DFT results

| Formula | Space group | Method | Volume [Å³ per atom] | experiment |
|---|---|---|---|---|
| cubic perovskite TaNaO3 | - | r²SCAN | 12 | volume = 12.15 Å³/atom (diffraction) |
| orthorhombic Hg3Te2I2 | I212121 | r2SCAN+rVV10 | 35 | Hg3Te2I2 (C2/c): volume = 34.77 Å³/atom (diffraction) |
| rhombohedral SnSr2B6S12 | R-3 | r²SCAN | 22 | - |
| monoclinic Cr2FeSe4 | C2/m | r²SCAN | 19 | - |
| 12R-PbI2 | - | r2SCAN+rVV10 | 42 | volume = 41.84 Å³/atom (diffraction) |
| orthorhombic Nb2TaN5 | Cmc21 | r²SCAN | 13 | - |
| tetragonal Pd2BeS3 | I-4m2 | r²SCAN | 17 | - |
| hexagonal Ni3MgB2 | P6222 | r²SCAN | 10 | - |